Calculated properties

Ca2LaZn2Ga2 intermetallic [R-3m, #166] by MACE-MPA-0 (machine-learned potential) => compression modulus 20 GPa
Ti2NbAl5 intermetallic [I4/mmm, #139] by PET-OMat-S (machine-learned potential) => compression modulus 118 GPa
Ta6CrRu intermetallic [I4/mmm, #139] by PBEsol => compression modulus 233 GPa
Ni2Sn3 intermetallic [P63/mmc, #194] by PET-OMat-S (machine-learned potential) => compression modulus 94 GPa
Al1 Cu2 Ga1 Se2 Te2 [C2, #5] by HSE06 => compression modulus 45 GPa
C1 Ge1 Si3 [R-3m, #166] by PBEsol => compression modulus 98 GPa
Cd3 S1 Se1 Te2 Zn1 [Pm, #6] by Stillinger-Weber (force field) => compression modulus 52 GPa
CuAg5Al9 [C2] by EAM (force field) (remark: doubtful: it relaxed to a cell whose proportions differ from the given one's by over 8%) => compression modulus 107 GPa
gold indium telluride (AuInTe2) [Pccm, #49] by PET-OMat-S+D3(BJ) (machine-learned potential) (remark: doubtful: it relaxed to a cell whose proportions differ from the given one's by over 8%) => compression modulus 21 GPa
WPt5 [R32] by PBEsol => compression modulus 308 GPa
MnRuBi4 intermetallic [P2/m, #10] by MACE-MPA-0 (machine-learned potential) => compression modulus 58 GPa
Li2AgI3 [Cmc21] by PBEsol => compression modulus 19 GPa
half-Heusler LiMgBi by r2SCAN => compression modulus 35 GPa
Pd8Cu3 [C2/m] by PET-OMat-S (machine-learned potential) => compression modulus 158 GPa
Ag2GeSbS4 [Pmn21] by PET-OMAD-S (machine-learned potential) => compression modulus 43 GPa
TiTcPtAl [F-43m] by SevenNet-l3i5 (machine-learned potential) => compression modulus 208 GPa
magnesium copper phosphide (MgCuP) [P63/mmc, #194] by PET-MAD-S 1.6 (machine-learned potential) => compression modulus 89 GPa
lanthanum platinum silicide (LaPtSi2) [Cmcm, #63] by r2SCAN => compression modulus 124 GPa
indium tin antimonide (InSnSb) [P3m1, #156] by PBEsol => compression modulus 42 GPa
ScInAl2N4 [R-3m] by PBEsol => compression modulus 223 GPa
V5Cr4 intermetallic [I4/mmm, #139] by PBEsol => compression modulus 232 GPa
LuPdPb intermetallic [P-62m, #189] by SevenNet-l3i5 (machine-learned potential) => compression modulus 85 GPa
Bi2S2Se [Immm] by PBEsol => compression modulus 40 GPa
SrPdIn2Ga2 intermetallic [Cmc21, #36] by r2SCAN => compression modulus 57 GPa
cubic perovskite lead metagermanate by vdW-DF3-opt2 => compression modulus 169 GPa; vs experiment: bulk modulus 196 GPa (powder, Birch-Murnaghan fit to diamond-anvil-cell P-V data)
HfNi2Ru4Zn intermetallic [Amm2, #38] by HSE06 => compression modulus 213 GPa
barium strontium sulfide (Ba7SrS8) [P-6m2, #187] by MACE-MPA-0 (machine-learned potential) => compression modulus 40 GPa
niobium vanadium boride (Nb3VB4) [Cm, #8] by PET-MAD-S 1.6 (machine-learned potential) => compression modulus 229 GPa
As1 C1 Nb1 Ti1 [P-3m1, #164] by PBEsol => compression modulus 204 GPa
N3 O2 Zr8 [C2/m, #12] by SevenNet-l3i5 (machine-learned potential) => compression modulus 186 GPa
palladium thallium selenide (Pd3Tl2Se2) [R-3m, #166] by PET-OMAD-S (machine-learned potential) => compression modulus 62 GPa
Ta4Mo3Ir intermetallic [Pmmm, #47] by r2SCAN => compression modulus 255 GPa